DFT-PBE predicts that NiZrP2 (P4/nmm) has a volume of 14.6 Å³/atom.
DFT-PBEsol gives ScTaSbP (P-6m2) (P-6m2 order with 5% unlike pairs) a volume of 19.6 Å³/atom.
CHGNet 0.3.0 (machine-learned potential) gives B1 cerium monotelluride (biaxial ε∥ = +0.75%, (001) plane) a volume of 32.5 Å³/atom. Experiment gives unstrained CeTe (Fm-3m) a volume of 31.95 Å³/atom (diffraction).
MACE-MPA-0 (machine-learned potential) gives CuPt-ordered InGaP2 (R3m) (+1.5% biaxial strain in the (0001) plane) a volume of 24.4 Å³/atom.